Simulation summary

At the HSE06+BSE level, PH2F3 (space group Cmcm) (at 1 GPa) shows a binding energy Eb of the lowest-energy direct exciton of 3.040 eV, an E_opt (first bright exciton) of 5.506 eV and an index of refraction at 589 nm (excitons included) of 1.513.
At the HSE06+BSE level, shcherbinaite (V₂O₅) shows a binding energy Eb of the lowest-energy direct exciton of 1.209 eV and an E_opt (first bright exciton) of 2.989 eV.
At the HSE06+BSE level, Li₂BaGeO₄ (space group I4̄2m) shows a binding energy Eb of the lowest-energy direct exciton of 0.611 eV, an E_opt (first bright exciton) of 5.096 eV and an index of refraction at 589 nm (excitons included) of 1.904.
According to G0W0+BSE, Cs₂PbS₂O₈ (space group R3̄m) has a binding energy Eb of the lowest-energy direct exciton of 1.186 eV, an E_opt (first bright exciton) of 5.316 eV and an index of refraction at 589 nm (excitons included) of 1.806.
According to HSE06+BSE, the barium lanthanum bismuth oxide Ba₂LaBiO₆ (space group R3̄) (remark: doubtful) has a binding energy Eb of the lowest-energy direct exciton of 0.747 eV and an index of refraction at 589 nm (excitons included) of 2.207.
According to HSE06+BSE, LiNbO3-type ZnTiO3 (space group R3c) (-4.5% uniaxial strain along [0001]) has a binding energy Eb of the lowest-energy direct exciton of 0.461 eV, an E_opt (first bright exciton) of 4.206 eV and an index of refraction at 589 nm (excitons included) of 2.480.
At the HSE06+BSE level, ScGaAl2N4 (space group P3m1) (-1% uniaxial strain along [0001]) shows a binding energy Eb of the lowest-energy direct exciton of 0.348 eV, an E_opt (first bright exciton) of 3.975 eV and an index of refraction at 589 nm (excitons included) of 2.440.
According to HSE06+BSE, anatase TiO₂ (space group I4₁/amd) ((100) biaxial strain, ε = +2%) has a binding energy Eb of the lowest-energy direct exciton of 0.345 eV, an E_opt (first bright exciton) of 3.587 eV and an index of refraction at 589 nm (excitons included) of 2.561. Experimentally, TiO2 (I41/amd) has an exciton binding of 0.18 eV (for the direct exciton, relative to the direct gap, at 20 K, by photoemission and ellipsometry, on an n-doped single crystal). Experimentally, unstrained TiO2 (anatase, I41/amd) has a refractive index of 2.5.
At the HSE06+BSE level, Sr₂Zn₂OSe₂F₂ (space group I4/mmm) shows a binding energy Eb of the lowest-energy direct exciton of 0.489 eV and an index of refraction at 589 nm (excitons included) of 2.358.
According to HSE06+BSE, pseudobrookite Ga₂TiO₅ has a binding energy Eb of the lowest-energy direct exciton of 0.562 eV and an index of refraction at 589 nm (excitons included) of 2.154.
According to HSE06+BSE, SiO₂ (space group C222₁) (at p = 4 GPa) has a binding energy Eb of the lowest-energy direct exciton of 1.171 eV and an index of refraction at 589 nm (excitons included) of 1.610. Experiment gives SiO2 (quartz, P3121) at ambient pressure a refractive index of 1.553 (at 589.3 nm, 293 K). Experiment gives SiO2 (α-quartz, P3121) at ambient pressure an exciton binding energy of 0.6 eV (single crystal, approximate, absorption edge minus first exciton peak).
According to HSE06+BSE, the cesium rubidium lithium bromide CsRbLi₂Br₄ (space group Amm2) has a binding energy Eb of the lowest-energy direct exciton of 0.834 eV, an E_opt (first bright exciton) of 4.716 eV and an index of refraction at 589 nm (excitons included) of 1.834.
According to HSE06+BSE, wolframite-type ScNbO₄ has a binding energy Eb of the lowest-energy direct exciton of 0.644 eV, an E_opt (first bright exciton) of 4.650 eV and an index of refraction at 589 nm (excitons included) of 2.341.
According to HSE06+BSE, AgAlSe₂O₈ (space group C2/m) has a binding energy Eb of the lowest-energy direct exciton of 1.015 eV and an index of refraction at 589 nm (excitons included) of 1.834.
At the HSE06+BSE level, the yttrium niobium oxide YNbO₄ (space group I4₁/amd) (shear strain of +1.5% between the [100] and [001] directions) shows a binding energy Eb of the lowest-energy direct exciton of 0.831 eV, an E_opt (first bright exciton) of 5.031 eV and an index of refraction at 589 nm (excitons included) of 2.054.
According to HSE06+BSE, the thallium zirconium fluoride Tl₂ZrF₆ (space group P3̄m1) ((0001) biaxial strain, ε = +3%) has a binding energy Eb of the lowest-energy direct exciton of 0.858 eV, an E_opt (first bright exciton) of 5.452 eV and an index of refraction at 589 nm (excitons included) of 1.901.
According to HSE06+BSE, HfSe2 (space group I-42d) has a binding energy Eb of the lowest-energy direct exciton of 0.560 eV and an E_opt (first bright exciton) of 2.410 eV.
At the G0W0+BSE level, the aluminum zirconium oxide Al₂ZrO₅ (space group Cmcm) shows a binding energy Eb of the lowest-energy direct exciton of 1.121 eV, an E_opt (first bright exciton) of 6.240 eV and an index of refraction at 589 nm (excitons included) of 1.896.
At the HSE06+BSE level, FrBe₂BO₃F₂ (space group R32) ((0001) biaxial strain, ε = -2%) shows a binding energy Eb of the lowest-energy direct exciton of 0.866 eV and an index of refraction at 589 nm (excitons included) of 1.593.
At the HSE06+BSE level, the lithium oxide Li₂O (space group P4₂/mnm) ((110) biaxial strain, ε = -1.2%) shows a binding energy Eb of the lowest-energy direct exciton of 0.674 eV, an E_opt (first bright exciton) of 4.612 eV and an index of refraction at 589 nm (excitons included) of 1.847. Measurements on unstrained Li2O (Fm-3m) find a refractive index of 1.644 (at 589.3 nm, 293 K).
At the G0W0+BSE level, BaSb₂O₄ (space group R3̄m) shows a binding energy Eb of the lowest-energy direct exciton of 0.563 eV, an E_opt (first bright exciton) of 3.003 eV and an index of refraction at 589 nm (excitons included) of 2.509.
At the HSE06+BSE level, zircon-type LuVO₄ (space group I4₁/amd) (+2% strain along the [110] axis, no transverse cell relaxation) (remark: doubtful) shows a binding energy Eb of the lowest-energy direct exciton of 1.102 eV, an E_opt (first bright exciton) of 3.979 eV and an index of refraction at 589 nm (excitons included) of 2.185.
According to HSE06+BSE, the rubidium cadmium oxide Rb₂CdO₂ (space group I4/mmm) has a binding energy Eb of the lowest-energy direct exciton of 1.330 eV and an E_opt (first bright exciton) of 2.329 eV.
At the G0W0+BSE level, SrCaTi2SnO8 (space group Cm) shows a binding energy Eb of the lowest-energy direct exciton of 1.115 eV, an E_opt (first bright exciton) of 4.359 eV and an index of refraction at 589 nm (excitons included) of 2.066.
According to G0W0+BSE, K₂GeBr₄ (space group C2/m) has a binding energy Eb of the lowest-energy direct exciton of 0.613 eV and an index of refraction at 589 nm (excitons included) of 2.125.
According to HSE06+BSE, Cs₂H₂S (space group I4/mmm) (at the lattice parameters of Rb₂H₂S) has a binding energy Eb of the lowest-energy direct exciton of 0.595 eV, an E_opt (first bright exciton) of 3.310 eV and an index of refraction at 589 nm (excitons included) of 2.203.
At the HSE06+BSE level, Rb2SCl6 (space group Fm-3m) (+0.5% uniaxial strain along [111]) shows a binding energy Eb of the lowest-energy direct exciton of 1.040 eV and an E_opt (first bright exciton) of 2.410 eV.
At the HSE06+BSE level, BaB₂HfO₆ (space group R3̄) (+2% strain along the [112̄0] axis, no transverse cell relaxation) shows a binding energy Eb of the lowest-energy direct exciton of 0.999 eV and an index of refraction at 589 nm (excitons included) of 1.878.
At the HSE06+BSE level, xenotime-type LuPO₄ (uniaxial [001] strain of -3%) (remark: doubtful) shows a binding energy Eb of the lowest-energy direct exciton of 2.326 eV, an E_opt (first bright exciton) of 5.925 eV and an index of refraction at 589 nm (excitons included) of 1.859. As measured, unstrained LuPO4 (I41/amd) has a refractive index of 1.855 (at 589 nm, along c).
According to HSE06+BSE, BaMgSF₂ (space group P4mm) has a binding energy Eb of the lowest-energy direct exciton of 0.436 eV, an E_opt (first bright exciton) of 4.040 eV and an index of refraction at 589 nm (excitons included) of 2.002.
According to HSE06+BSE, the potassium rubidium bismuth fluoride K₂RbBiF₆ (space group R3) ((112̄0) biaxial strain, ε = +3%) has a binding energy Eb of the lowest-energy direct exciton of 2.086 eV, an E_opt (first bright exciton) of 4.191 eV and an index of refraction at 589 nm (excitons included) of 1.607.
According to HSE06+BSE, the scandium oxide Sc₂O₃ (space group C2/m) (at the lattice parameters of Ga₂O₃) (remark: doubtful: a control may not isolate what it is meant to, or may not be quite as described) has a binding energy Eb of the lowest-energy direct exciton of 0.465 eV and an index of refraction at 589 nm (excitons included) of 2.116. Experimentally, unstrained Sc2O3 (Ia-3) has a refractive index of 1.9943 (single crystal, at 589.3 nm, small-prism refractometry).